Simulation summary

Co1 Ru1 Ta1 (space group P6₃/mmc), external pressure of 6 GPa / r2SCAN / cell volume per atom 13 Å³ per atom
Ni3Cu (space group I4/mmm) / MACE-MPA-0 (machine-learned potential) / cell volume per atom 11 Å³ per atom
RhAl5 (space group I4/mcm) / HSE06 / cell volume per atom 16 Å³ per atom
Ga1 Ir1 Pd1 Zn1 (space group F4̄3m) / mBEEF / cell volume per atom 14 Å³ per atom
Cu2 V1 Zn1 (space group P4/mmm) / MACE-MPA-0 (machine-learned potential) / cell volume per atom 13 Å³ per atom
Ta2O5 (space group Pmmn), -1.6% biaxial strain in the (100) plane / r2SCAN / cell volume per atom 14 Å³ per atom [lab value: unstrained Ta2O5 (Pmmm): volume = 12.73 Å³/atom (diffraction)]
kesterite Ag₂ZnSnTe₄, +0.75% (001) biaxial strain / LDA / cell volume per atom 31 Å³ per atom
Co1 La1 Sb2 (space group P4/nmm) / r2SCAN+rVV10 / cell volume per atom 24 Å³ per atom
CdIn2PbCl6 (space group R3) / vdW-DF / cell volume per atom 33 Å³ per atom
chalcopyrite ZnGeP₂, +0.5% (110) biaxial strain / r2SCAN / cell volume per atom 20 Å³ per atom [lab value: unstrained ZnGeP2 (I-42d): volume = 20.05 Å³/atom (diffraction)]
Ca1 O6 Sc2 Zr1 (space group R3̄) / HSE06 / cell volume per atom 14 Å³ per atom
Mo1 Nb1 P4 Ta2 (space group P3m1) / r2SCAN+SOC / cell volume per atom 15 Å³ per atom
NaLi2S9 (space group Imm2) / MACE-MPA-0 (machine-learned potential) (remark: doubtful: it relaxed to a cell whose proportions differ from the given one's by over 8%) / cell volume per atom 22 Å³ per atom
Al6P5As (space group Pmm2) / GFN1-xTB (tight binding) / cell volume per atom 21 Å³ per atom
delafossite AgAlO₂ (space group R3̄m) / PET-MAD-S 1.6 (machine-learned potential) / cell volume per atom 11 Å³ per atom [lab value: AgAlO2 (P63/mmc): volume = 11.09 Å³/atom (diffraction)]
Al1 C1 Nb2 (space group R3̄m) / r2SCAN / cell volume per atom 15 Å³ per atom
As1 I1 Ra2 (space group R3̄m), -2% [112̄0] uniaxial strain / PBEsol / cell volume per atom 44 Å³ per atom
alpha-Ti, +2% [0001] uniaxial strain / HSE06 / cell volume per atom 17 Å³ per atom [lab value: unstrained Ti (P63/mmc): volume = 17.64 Å³/atom (diffraction)]
Au1 Cs1 (space group P6̄m2) / PET-OMat-S+D3(BJ) (machine-learned potential) / cell volume per atom 46 Å³ per atom [lab value: Au1 Cs1 (Pm-3m): volume = 38.71 Å³/atom (diffraction)]
ordered Si₀.₁₂₅Ge₀.₈₇₅ (space group P4̄m2), external pressure of 8 GPa / r2SCAN / cell volume per atom 21 Å³ per atom
MoPd2Au2 (space group P-3m1) / rev-vdW-DF2 / cell volume per atom 16 Å³ per atom
F6 Mo1 Sr1 (space group P312), -0.8% (112̄0) biaxial strain / PBEsol / cell volume per atom 17 Å³ per atom
Ag1 Al3 Ni2 (space group P2/m) / PBEsol / cell volume per atom 13 Å³ per atom
Al1 Cu1 Pt1 (space group Ama2) / r2SCAN / cell volume per atom 14 Å³ per atom